Computed values

When monoclinic Ge4Bi3SbTe10 (Pm) is calculated with r2SCAN (remark: doubtful: the k-mesh, or the interpolation on it, may be too coarse), the mean Sb–neighbor distance (6 nearest neighbors) is 3.101 Å and the mean Bi–neighbor distance (6 nearest neighbors) is 3.160 Å.
We ran PBEsol on Ga substituting for Si (site 2 of 7) in 21R-SiC (R3m) (14.3% Ga) and found that its cell length a is 3.090 Å, its c lattice constant is 53.91 Å, its avg. dopant–NN distance (4 neighbors) is 1.999 Å and its relative change in mean atomic volume is 2.515 %.
We ran PBEsol on Zn substituting for Al (next to 8 Al and 4 Ta) in Ta3Al5 (P4/mmm) (1 in 20) and found that its DOS near E_F (about ±0.4 eV) is 0.409 states/eV per atom.
When a sheet of MoVS4 (Pmma) (1 layer) is calculated with LDA, the computed bandgap is 0.00 eV.
We ran PBE0@PBE on the (10-10) surface of wurtzite CdS (P63mc) (3.6 Å film) and found that its computed minimum direct energy gap is 3.645 eV. In the lab, bulk CdS (wurtzite, P63mc) shows a band gap of 2.45 eV (direct).
We ran PBE on the (110) facet of alpha-CsCl (Pm-3m) (17.3 Å thin film) and found that its computed bandgap is 4.70 eV. In experiments on bulk CsCl (Pm-3m), the band gap is 8.3 eV.
When monoclinic Si2COS (Cc) is calculated with MACE-MPA-0 (machine-learned potential), the arithmetic mean of the Voigt and Reuss shear moduli is 40.78 GPa, the Hill Young's modulus E_H is 95.94 GPa, the Γ-point frequency of the computational cell's topmost phonon branch is 856.3 cm-1, the ν (Hill average) is 0.176, the longitudinal acoustic velocity (polycrystalline average) is 6.547 km/s and the transverse sound velocity v_t of the polycrystalline aggregate is 4.104 km/s.
When the (010) surface of Zr2SiGe (P21/m) (7.7 Å film) is calculated with r2SCAN (remark: doubtful: it includes the strain energy of another functional's geometry), the surface energy σ is 1.71 J m-2.
When a neutral vacancy on the Se sublattice (V_{Se}) (site 1 of 2) in epsilon-InSe (P-6m2) (Se-rich limit, 32-atom supercell) is calculated with PET-OMat-S+D3(BJ) (machine-learned potential), the ΔE_f is 2.37 eV.
We ran WC on tetragonal RuNiAl2 (P4/mmm) and found that its DOS near E_F (about ±0.4 eV) is 0.374 states/eV per atom.
We ran PBEsol on monoclinic Al4SiO8 (C2/m) (remark: without LO-TO splitting) and found that its highest optical phonon frequency at Γ is 923 cm-1.
We ran MACE-MPA-0 (machine-learned potential) on the (001) facet of tetragonal PdSi (P4/nmm) (5.0 Å thin film) and found that its surface energy σ is 1.15 J m-2.
When the (110) facet of orthorhombic MnFe2Ni (Pmmm) (4.1 Å thin film) is calculated with PBE, the net spin moment is 2.51 Bohr magnetons per atom.
We ran PBE on a neutral vacancy on the Ga sublattice (V_{Ga}) in wurtzite GaP (P6_3mc) (Ga-rich limit, 36-atom supercell) (remark: doubtful: it includes the strain energy of another functional's geometry) and found that its ΔE_f is 3.79 eV.
We ran HSE06 on the (11-20) facet of trigonal Sr2PH (P3m1) (8.8 Å thin film) and found that its computed minimum direct energy gap is 1.894 eV.
We ran HSE06@PBE on Te incorporated on the Se sublattice (Te_{Se}) in zinc-blende CdSe (F-43m) (sublattice concentration 1/16) and found that its computed widest gap in the density of states around E_F is 1.336 eV and its computed energy separation between the highest filled and lowest empty states is 1.336 eV. In the lab, undoped CdSe (zincblende, F-43m) shows a band gap of 1.7 eV (300 K).
We ran PBE+D2 on the (110) surface of zinc-blende SiGe (F-43m) (7.9 Å film, hydrogen-capped) (remark: doubtful: it includes the strain energy of another functional's geometry) and found that its E_surf with the bulk solid and H2 molecules as reference states is 0.399 J m-2.
We ran PBEsol on the (11-20) facet of rhombohedral Al2NP (R-3m) (4.7 Å thin film) and found that its average nearest-neighbour interatomic distance is 2.084 Å, its slab thickness between the outermost nuclei is 3.488 Å and its shortest interatomic distance d_min is 1.905 Å.
When BaCo2AsPO8 (R3) is calculated with PBE (remark: doubtful), the DOS near E_F (about ±0.4 eV) is 0.327 states/eV per atom and the spin polarization near the Fermi level is -99.59 %.
When the (10-10) facet of B4 ZnO (11.2 Å thin film) is calculated with PW91, the electron affinity (EA) is 4.85 eV. Experimentally, the (10-10) surface of ZnO (P63mc) has an electron affinity of 4.6 eV ((10-10) face).
When the (100) facet of tetragonal GaAl2P3 (I-4m2) (7.8 Å thin film) is calculated with PBE+D3, the electron affinity (EA) is 4.10 eV.
We ran EAM (force field) on orthorhombic TiW (Cmmm) and found that its mean atomic volume is 16.8 Å^3/atom.
When the (100) facet of VO2(R) (9.2 Å thin film) is calculated with PBE, the surface energy σ is 0.46 J m-2.
When the (010) facet of orthorhombic TiWAl4 (Amm2) (9.6 Å thin film) is calculated with LDA, the DOS near E_F (about ±0.2 eV) is 0.678 states/eV per atom.
We ran HSE03 on a sheet of orthorhombic GeS (Pnma) (2 layers) and found that its electron affinity (EA) is 3.28 eV. Experimentally, GeS (Pnma) has an electron affinity of 4.11 eV (photoemission ionisation energy minus band gap).
We ran optB88-vdW on Hf3Zr2N5 (C2/m) and found that its DOS near E_F (about ±0.4 eV) is 0.308 states/eV per atom.
When triclinic SrCdAs2O7 (P-1) is calculated with HSE06@PBE, the computed bandgap is 4.31 eV.
We ran PBEsol on ilmenite-type LiTaO3 (R-3) and found that its hole effective mass m_h* harmonically averaged over directions is 1.710 m_e and its Γ-point frequency of the computational cell's topmost phonon branch is 776.5 cm-1.
When Ga8Al2As3PSb6 (P1) is calculated with PBE+D3 (remark: doubtful: it includes the strain energy of another functional's geometry), the formation energy is -0.24 eV/atom.
When a neutral Sb-on-Bi antisite (Sb_{Bi}) (next to 3 Se and 3 Te) in monoclinic Bi2Sb2Se3Te3 (Cm) (30-site supercell) is calculated with PBE+D3(BJ), the average outward relaxation of the first-neighbor shell around the defect is -0.052 Å and the maximum change in position of a host atom is 0.073 Å.
We ran PBEsol on rhombohedral Cr2S3 and found that its largest atomic spin magnetic moment is 2.474 μ_B. When Cr2S3 (R-3) is measured, the ordered moment is 1.72 μB (β, for Cr, 4.2 K, Cr I site).
We ran r2SCAN on a neutral vacancy on the Ni sublattice (V_{Ni}) (site 2 of 5) in monoclinic Mn3Co2Ni7 (P2/m) (24-site supercell) and found that its average outward relaxation of the first-neighbor shell around the defect is -0.011 Å and its maximum change in position of a host atom is 0.074 Å.